First-principles data

intermetallic TiAgNiAl [F-43m, cubic] | BEEF-vdW | incompressibility: 132 GPa
HfSiO4 [I41/amd], -3% biaxial strain in the (001) plane | PBEsol | min. optical phonon freq. at Γ (imag. as negative): 85.00 cm⁻¹ | isotropic average of the lattice thermal conductivity tensor at 300 K: 18.51 W/(m K) | lattice thermal conductivity perpendicular to the c axis at 300 K: 18.59 W/(m K) | c-axis component of the lattice thermal conductivity tensor at 300 K: 18.34 W/(m K) | average κL at 300 K (isotopically pure): 18.62 W/(m K) [experiment: unstrained HfSiO4 (I41/amd): thermal conductivity = 11 W/(m K) (polycrystal, 295 K), thermal conductivity = 13.3 W/(m K) (polycrystal, 97.6% dense, 303 K, laser flash and hot disk)]
Al2WO6 [P-31m] | PET-OMat-S (machine-learned potential) | Hill-averaged shear modulus GH: 163.9 GPa | Hill-averaged Young's modulus: 400.2 GPa | c11: 433.3 GPa | c12: 134.1 GPa | c13: 152.7 GPa | c33: 406.1 GPa
In2AlBAs4 [Amm2, orthorhombic], using the In2AlBP4 cell parameters | r2SCAN | min. optical phonon freq. at Γ (imag. as negative): 34.90 cm⁻¹
cobalt iridium germanide (CoIrGe2) [Pmc21, orthorhombic] | HSE06 (remark: doubtful) | theoretical minimum direct energy gap: 0.679 eV
ordered Mg0.5Zn0.5S0.25Te0.75 [Pmm2, orthorhombic], uniaxial strain ε = +2% along [100] | PBEsol | theoretical Eg: 1.12 eV
La2Ag2Al [Immm] | SevenNet-0 (machine-learned potential) | incompressibility: 53 GPa
ZrPt3S3Se5 [Pm, monoclinic] | rev-vdW-DF2 (remark: doubtful: the gap is so narrow that the bands may be crossed or inverted) | theoretical Eg: 0.08 eV